Simulation summary

| compound | symmetry | functional | cell volume per atom [Å^3/atom] | measured |
|---|---|---|---|---|
| Nd<sub>3</sub>ON<sub>2</sub> | #71 | DFT (r2SCAN) | 17 | - |
| Pb3BiNiNb3O13 | Pc | DFT (r2SCAN) | 14 | - |
| ReMo<sub>4</sub>N<sub>3</sub> | #156 | DFT (r2SCAN) | 11 | - |
| ZnSc8Hf6N15 | R-3m | DFT (r2SCAN) | 12 | - |
| SnHfO<sub>4</sub> | #47 | DFT (r2SCAN) | 12 | - |
| Sc<sub>2</sub>AsTe | #194 | r2SCAN+rVV10 | 23 | - |
| RhAcO<sub>3</sub> | #62 | DFT (r2SCAN) | 13 | - |
| lanthanum orthoarsenate | #141 | DFT (r2SCAN) | 15 | - |
| RaNiSe3 | P63/mmc | r2SCAN+rVV10 | 25 | - |
| silver(I) orthoborate-I | #155 | hybrid DFT (HSE06) | 14 | volume = 13.59 Å³/atom (diffraction) |
| LiAl3Si6 | Pmma | DFT (PBEsol) | 18 | - |
| NbBe<sub>2</sub>LiO<sub>4</sub> | #194 | DFT (r2SCAN) | 8 | - |
| GaTaOs<sub>2</sub> | #225 | r2SCAN+rVV10 | 15 | - |
| Pt<sub>6</sub>FeMn<sub>3</sub> | #8 | DFT (r2SCAN) | 15 | - |
| Be<sub>2</sub>Cu<sub>3</sub>B<sub>6</sub>O<sub>14</sub> | #215 | r2SCAN+U | 8 | - |
| KH | P63/mmc | DFT (r2SCAN) | 22 | KH (Fm-3m): volume = 23.15 Å³/atom (diffraction) |